Computed values

With PET-OMat-S (machine-learned potential), we obtain for LiNbO3-type LiTaO3 (+1.2% biaxial strain in the (0001) plane) an energy relative to the unstrained cell of 1.955 meV/atom and a mean in-plane stress, positive in tension of 2.429 GPa.
With PBE, we obtain for AlIn2GaN2As2 (P2) (-0.8% uniaxial strain along [010]) a lattice constant a of 5.324 Å, a lattice constant b of 5.308 Å, a lattice constant c of 5.416 Å, a density of 5.471 g/cm³, a mean distance to the nearest neighbour of 2.182 Å and a shortest distance from In to its first shell of neighbours of 2.326 Å.
Calculations on PbSe (I4/mmm, tetragonal) with LDA yield an energy relative to the rocksalt structure of 1.35 meV/atom.
Calculations on AuPbO2 (P63/mmc) (-1.6% uniaxial strain along [0001]) with PET-MAD-S 1.6 (machine-learned potential) yield an energy relative to the unstrained cell of 1.786 meV/atom and a uniaxial stress, positive in tension of -1.846 GPa.
Calculations on Cd2Hg3S3Se2 (R3m, rhombohedral) with PET-OMAD-S (machine-learned potential) yield a volume of 26.4 Å³/atom.
Calculations on ZrN (Fm-3m, cubic) (on the lattice of TiN) with vdW-DF-cx yield an elastic constant C44 of 127.5 GPa, a Poisson's ratio (Hill average) of 0.325, a longitudinal speed of sound in a polycrystal of 10.30 km/s, a transverse speed of sound in a polycrystal of 5.248 km/s and an elastic Debye temperature of 828.6 K. Experiment gives unstrained ZrN (B1, Fm-3m) a Debye temperature of 515 K (calorimetric, computed per mole of metal atoms only, low-temperature specific heat).
Calculations on La2Se3 (R-3m, rhombohedral) with PBE+D3(BJ) yield a density of 5.359 g/cm³, a mean distance to the nearest neighbour of 2.934 Å, a lattice constant a of 4.421 Å, a lattice constant c of 28.27 Å and a mean distance from the La site to its 6 nearest neighbours of 3.026 Å. In experiments on La2Se3 (cubic, I-43d), the density is 6.15 g/cm³ (theoretical density).
With PET-OMat-S (machine-learned potential), we obtain for Ni3Zn3GaAs (Amm2, orthorhombic) a lowest optical phonon at the zone centre (negative if imaginary) of 32.08 cm⁻¹.
Calculations on CaMgAsI (Pmm2) (+2% biaxial strain in the (001) plane) with PET-OMat-S+D3(BJ) (machine-learned potential) yield a volume of 35.9 Å³/atom.
Calculations on TiSnS3Se (P3m1, trigonal) (+2.4% biaxial strain in the (0001) plane, other dimensions held) with PBE+D3(BJ) yield a lowest optical phonon at the zone centre (negative if imaginary) of 27.87 cm⁻¹.
With PBEsol, we obtain for Pb2O3 (P21/c, monoclinic) (+2.4% uniaxial strain along [100]) an electron effective mass of 1.48 m_e.
With LDA, we obtain for rock-salt TiN (Fm-3m, cubic) an elastic constant C44 of 182.3 GPa, a Poisson's ratio (Hill average) of 0.229, a longitudinal speed of sound in a polycrystal of 10.41 km/s, a transverse speed of sound in a polycrystal of 6.172 km/s and an elastic Debye temperature of 975.8 K. As measured, it has a C44 of 163 GPa (cubic), a Poisson's ratio of 0.25, a longitudinal speed of sound of 9.4 km/s (Brillouin scattering), a transverse speed of sound of 5.72 km/s (Brillouin scattering) and a Debye temperature of 636 K (rock-salt (B1)).
With PBE, we obtain for Cd2SnMgO4 (Pmm2, orthorhombic) a formation energy of -1.41 eV/atom.
With PBEsol, we obtain for MnCo7 (P4/mmm, tetragonal) a volume of 10.3 Å³/atom.
With SevenNet-l3i5 (machine-learned potential), we obtain for Mn3CoNi8 (P4/mmm, tetragonal) (+3.38% shear strain between [001] and [100]) an energy relative to the unstrained cell of 4.375 meV/atom and a shear stress of 3.683 GPa.
Calculations on ScLaLuAlO6 (R3, rhombohedral) with SevenNet-l3i5 (machine-learned potential) yield a volume of 12.1 Å³/atom.
Calculations on BaHfS3 (P63/mmc, hexagonal) with PBEsol (remark: doubtful: it includes the strain energy of another functional's geometry) yield a formation energy of -1.84 eV/atom.
Calculations on WSiC2 (P63mc, hexagonal) with PBEsol yield an elastic constant C33 of 486.4 GPa and an elastic constant C44 of 82.60 GPa.
Calculations on PbSi3C2Ge2 (P3m1, trigonal) (at 4 GPa) with PBE yield a volume of 15.9 Å³/atom.
Calculations on Ta3NbO10 (Pm, monoclinic) with PBEsol yield a hole mass (harmonic mean over directions) of 2.077 m_e.
With GFN1-xTB (tight binding), we obtain for Si2GeSn (P3m1) (+0.5% uniaxial strain along [0001]) an energy relative to the unstrained cell of 0.234 meV/atom and a uniaxial stress, positive in tension of 0.566 GPa.
With PBEsol0, we obtain for In5GaAs6 (P-4m2) a calculated band gap of 1.05 eV.
Calculations on B2 CuPd (-2% biaxial strain in the (001) plane) with AM05 (remark: doubtful) yield a density of states within about 0.2 eV of the Fermi level of 0.668 states/eV per atom.
Calculations on omega-phase Ti with PET-OMat-S (machine-learned potential) yield a shear modulus (Hill average) of 62.95 GPa, a Young's modulus (Hill average) of 157.6 GPa, an elastic constant C11 of 203.0 GPa, an elastic constant C12 of 85.96 GPa, an elastic constant C13 of 29.14 GPa and an elastic constant C33 of 259.4 GPa. As measured, Ti (P6/mmm) has a shear modulus of 60 GPa (polycrystal, resonant ultrasound), a Young's modulus of 152 GPa (polycrystal, resonant ultrasound), a C11 of 178.9 GPa (300 K, measured polycrystal stiffness), a C12 of 90.2 GPa (300 K, measured polycrystal stiffness), a C13 of 60.8 GPa (300 K, measured polycrystal stiffness) and a C33 of 228.4 GPa (300 K, measured polycrystal stiffness).